[r2SCAN] Ag2TaVO6 [Pmc21, no. 26]: atomic volume = 11.9 A^3/atom
[r2SCAN] LaRu4Bi12 [Im-3, no. 204]: atomic volume = 27.0 A^3/atom
[PBE] ZrNbBC [Cmcm, no. 63]: atomic volume = 12.4 A^3/atom
[optB86b-vdW] TlCl [Cmcm, no. 63]: atomic volume = 30.0 A^3/atom; vs expt.: TlCl (Pm-3m): volume = 29.68 Å³/atom (diffraction)
[r2SCAN] Ac2PtHg2Tl2In4 [P4/mmm, no. 123]: atomic volume = 27.2 A^3/atom
[r2SCAN+D4] thiogallate-type CdAl2S4: atomic volume = 22.4 A^3/atom; vs expt.: volume = 22.82 Å³/atom (diffraction)
[r2SCAN+rVV10] CsNaSe [P63/mmc, no. 194]: atomic volume = 34.8 A^3/atom; vs expt.: CsNaSe (P4/nmm): volume = 33.56 Å³/atom (diffraction)
[r2SCAN+rVV10] CsRbPdC2 [Pmn21]: atomic volume = 27.3 A^3/atom